Computed values

| compound | symmetry | system | functional | remark | top zone-centre optical mode [1/cm] | experimental value |
|---|---|---|---|---|---|---|
| Pd3Ga | Pm-3m | - | HSE06 | without LO-TO splitting | 221 | - |
| In3YSb2S6 | Cm | - | PBEsol | without LO-TO splitting | 257 | - |
| NaAlI4 | I-4 | fixed CuAlI4 cell | LDA | without LO-TO splitting | 348 | - |
| Ag2HgSiSeTe3 | Cm | - | LDA | without LO-TO splitting | 376 | - |
| Ta2Si | I4/mcm | - | LDA | without LO-TO splitting | 449 | - |
| CrB-type ZrSi | - | ε_[010] = -1.2%, uniaxial | PET-OMat-S (machine-learned potential) | without LO-TO splitting | 386 | - |
| Na2Pd3O4 | Immm | ε_[001] = +1%, uniaxial | r²SCAN | without LO-TO splitting | 575 | - |
| SrHfO3 | R-3 | (0001) plane strained biaxially by +2% | r²SCAN | without LO-TO splitting | 640 | - |
| Co4NiAu | P4/mmm | - | HSE06 | doubtful: the run may have ended in a false, metastable or unconverged electronic or spin state; without LO-TO splitting | 269 | - |
| SrPb3Se4 | Cmmm | - | HSE06 | without LO-TO splitting | 150 | - |
| CaTlSCl | R3m | - | optPBE-vdW | without LO-TO splitting | 252 | - |
| Sc4PdHg | P4/mmm | - | r²SCAN | without LO-TO splitting | 228 | - |
| V3Cu2 | I4/mmm | at 4 GPa | r²SCAN | without LO-TO splitting | 326 | - |
| RbNaZnF6 | P312 | on the lattice of RbNaHgF6 | PET-MAD-S 1.6 (machine-learned potential) | without LO-TO splitting | 457 | - |
| Ti3Mo3Ge2Si | P-62m | ε_[0001] = +2%, uniaxial | r²SCAN | without LO-TO splitting | 446 | - |
| Y4PSb3 | Cmmm | - | LDA | without LO-TO splitting | 242 | - |
| Ag2La3In | P4/mmm | - | SevenNet-0 (machine-learned potential) | without LO-TO splitting | 85 | - |
| 2H-WSe2 | P63/mmc | +3% shear strain between [11-20] and [0001] | HSE06+D3 | without LO-TO splitting | 323 | unstrained WSe2 (P63/mmc): highest zone-centre phonon 310 cm⁻¹ (resonant Raman scattering) |
| Ge2STeSe2 | Cm | fixed Si2STeSe2 cell | LDA | without LO-TO splitting | 397 | - |
| W2GaC | R3m | (0001) plane strained biaxially by +2.4%, remaining dimensions unchanged | r²SCAN | without LO-TO splitting | 614 | - |
| Hf2RuN3 | Immm | - | HSE06 | without LO-TO splitting | 644 | - |
| β-HgS | F-43m | ε_[001] = -1%, uniaxial | BLYP | without LO-TO splitting | 136 | HgS (F-43m): highest zone-centre phonon 177 cm⁻¹ (film, optical spectra) |
| ZrNbTiN3 | P-3m1 | - | PBEsol | without LO-TO splitting | 681 | - |
| AuIrSe2 | R-3m | - | LDA | without LO-TO splitting | 284 | - |
| ZrSHCl | R3m | ε_[1-100] = +1.2%, uniaxial | r²SCAN+D3(BJ) | without LO-TO splitting | 1345 | - |
| Mg2HgZn2Te5 | R3m | under +2.25% shear between [0001] and [11-20] | HSE06 | without LO-TO splitting | 283 | - |
| Al4Se3S3 | Cm | ε_[001] = +1%, uniaxial | PET-OMAD-S+D3(BJ) (machine-learned potential) | without LO-TO splitting | 500 | - |
| NbW2RuC4 | Cmm2 | - | PET-OMat-S (machine-learned potential) | without LO-TO splitting | 655 | - |
| AlB2-type NbB2 | - | (10-10) plane strained biaxially by +1.6%, remaining dimensions unchanged | PET-OMAD-S (machine-learned potential) | without LO-TO splitting | 751 | - |
| Zn2Mg2SeTe3 | R3m | -2% uniaxial strain along [11-20] | PET-MAD-S 1.6 (machine-learned potential) | without LO-TO splitting | 300 | - |
| LuMoO4Br | P-1 | ε_[001] = -1.6%, uniaxial | PET-OMAD-S (machine-learned potential) | without LO-TO splitting | 912 | - |
| Ti4Mo | I4/m | - | r²SCAN | without LO-TO splitting | 269 | - |